Simulation summary

Crystal; Symmetry; lab value; Theory; Remark; Formation energy from the elements [eV/atom]
γ'-MoC; P63/mmc; MoC (simple hexagonal, P-6m2): formation enthalpy = -0.0435 eV/atom (298 K); OFR2; -; 0.0
Cu3Au-type PdAu3; -; PdAu3 (alloy, Fm-3m): formation enthalpy = -32 kJ/mol, or -0.082 eV/atom (298 K, direct reaction calorimetry); HSE06; -; -0.1
zinc-blende ZnSe; F-43m; formation enthalpy = -163 kJ/mol (298 K); r²SCAN; -; -0.8
LaSbS2Br2; P2_1/c; -; RPBE; it relaxed far from the starting structure; -1.3